Simulation summary

[SevenNet-0 (machine-learned potential)] Co5Pd2 (C2/m): bulk modulus = 164 GPa
[OFR2] TaMo2Se6 (Cm), (001)-plane biaxial strain: -1.6%: density of states within about 0.2 eV of the Fermi level = 0.419 states/eV per atom
[PBEsol] InAlS3 (R3c), (0001)-plane biaxial strain: -1%: calculated band gap = 1.7 eV
[mBEEF] Ta2W5 (C2/m): volume = 16 Å³ per atom
[rigid-ion Morse (force field)] Sr2MnO3 (C2/c) (remark: not the ground state): volume = 16 Å³ per atom
[rVV10] SnGeSeTe (R3m): elastic Debye temperature = 181.7 K
[r2SCAN] Pd6NiGa (P4/mmm): lattice constant a = 5.454 Å, lattice constant c = 3.844 Å, density = 11.14 g/cm³, mean distance to the nearest neighbour = 2.718 Å
[PBEsol] MnPt2Cd (P4/mmm): volume = 15 Å³ per atom
[r2SCAN] BeHg3SeTe3 (Amm2), at 1 gigapascals: lattice constant a = 4.368 Å, lattice constant b = 8.772 Å, lattice constant c = 12.48 Å, density = 7.450 g/cm³, mean distance to the nearest neighbour = 2.564 Å, shortest distance from Be to its first shell of neighbours = 2.444 Å
[SevenNet-0 (machine-learned potential)] Ba6SnO8 (Fm-3m), cell parameters taken from Sr6SnO8: shear modulus (Hill average) = 39.51 GPa, Young's modulus (Hill average) = 109.5 GPa, elastic constant C11 = 257.8 GPa, elastic constant C12 = 110.9 GPa, elastic constant C44 = 25.39 GPa, Poisson's ratio (Hill average) = 0.386
[r2SCAN] Hg3Zn2S5 (R3m), (11-20)-plane biaxial strain: +2%: energy relative to the unstrained cell = 6.028 meV/atom, mean in-plane stress, positive in tension = 2.117 GPa
[PBEsol+D3] Mg2Sn2P3As (C2) (remark: doubtful: it includes the strain energy of another functional's geometry): formation energy = -0.3 eV per atom
[r2SCAN] Rh8Ge (I4/mmm): elastic constant C33 = 366.5 GPa, elastic constant C44 = 132.1 GPa, Poisson's ratio (Hill average) = 0.338, longitudinal speed of sound in a polycrystal = 5.709 km/s, transverse speed of sound in a polycrystal = 2.824 km/s, elastic Debye temperature = 393.7 K
[PBEsol] TaCo4Ga3 (I4/mmm): lattice constant a = 4.087 Å, lattice constant c = 11.60 Å, density = 10.73 g/cm³, mean distance to the nearest neighbour = 2.494 Å
[LDA] Hf3Fe (Pnma): volume = 18 Å³ per atom
[GFN1-xTB (tight binding)] CaTi2O4 (Cmcm), (001)-plane biaxial strain: -0.5%: calculated band gap = 0.0 eV
[N12] BaLi4Sb2 (R-3m) (remark: doubtful: the gap is so narrow that the bands may be inverted): mean electron effective mass = 0.33 electron masses
[PBEsol] LuAgPb (P63mc): calculated band gap = 0.0 eV
[rVV10] C23H11F5O2S2 (P-1), at 1.5 GPa: lowest optical phonon at the zone centre (negative if imaginary) = 35.74 cm⁻¹
[PBEsol] Ca3GeO5 (P-43m): formation energy = -2.6 eV per atom
[MACE-MPA-0 (machine-learned potential)] Au4Ag4Si (I4/mmm) (remark: doubtful: it relaxed to a cell whose proportions differ from the given one's by over 8%): elastic constant C44 = 33.80 GPa, Poisson's ratio (Hill average) = 0.428, longitudinal speed of sound in a polycrystal = 3.061 km/s, transverse speed of sound in a polycrystal = 1.085 km/s, elastic Debye temperature = 140.9 K
[r2SCAN] Pb5STe4 (Imm2): density = 7.769 g/cm³, mean distance to the nearest neighbour = 3.087 Å, lattice constant a = 4.543 Å, lattice constant b = 32.06 Å, lattice constant c = 4.632 Å, mean distance from the Pb site to its first shell of neighbours = 3.209 Å
[PBEsol] RhCo3Ni2Cu6 (I4/mmm): net magnetic moment = 0.6 μB per atom
[LDA] Heusler TiCo2Sn (Fm-3m), (110) in-plane biaxial strain of +3%, no out-of-plane cell relaxation: density of states within about 0.2 eV of the Fermi level = 0.825 states/eV per atom, mean Fermi velocity = 1.908 10⁵ m/s, spin polarisation near the Fermi level = -14.06 %, largest spin moment on one atom = 0.831 μB, energy relative to the unstrained cell = 30.03 meV/atom, mean in-plane stress, positive in tension = 11.66 GPa [experiment: unstrained TiCo2Sn (Fm-3m): ordered moment = 1.03 μB (for Co, Moment per Co)]
[PBEsol] DyRuNi (Imma), (100)-plane biaxial strain: -2.4%: lattice constant a = 5.144 Å, lattice constant b = 4.963 Å, lattice constant c = 7.265 Å, density = 11.54 g/cm³, mean distance to the nearest neighbour = 2.657 Å, shortest distance from Ni to its first shell of neighbours = 2.482 Å
[rVV10] Sn2TiSSe5 (P3m1) (remark: without LO-TO splitting): highest zone-center phonon frequency = 271 cm⁻¹
[PBEsol] cupric sulfide (CuS) (P63/mmc): formation energy = -0.1 eV per atom [experiment: CuS (covellite, P63/mmc): formation enthalpy = -53.1 kJ/mol (298.15 K)]
[PBEsol] Na2YSbTe4 (P2/m) (remark: doubtful): mean electron effective mass = 0.18 electron masses
[optB88-vdW] palladium monosilicide (PdSi) (Pm-3m): formation energy = -0.2 eV per atom [experiment: PdSi (Pnma): formation enthalpy = -57.8 kJ/mol]
[GW (G₀W₀@r2SCAN)] C10H8BrN3O2 (P21/m), (001)-plane biaxial strain: -2%: calculated smallest direct gap = 4.802 eV
[PBEsol] Sr3Hg2Sn2 (Immm): formation energy = -0.6 eV per atom
[rVV10] MnCoLi2 (P4/mmm) (remark: without LO-TO splitting): highest zone-center phonon frequency = 489 cm⁻¹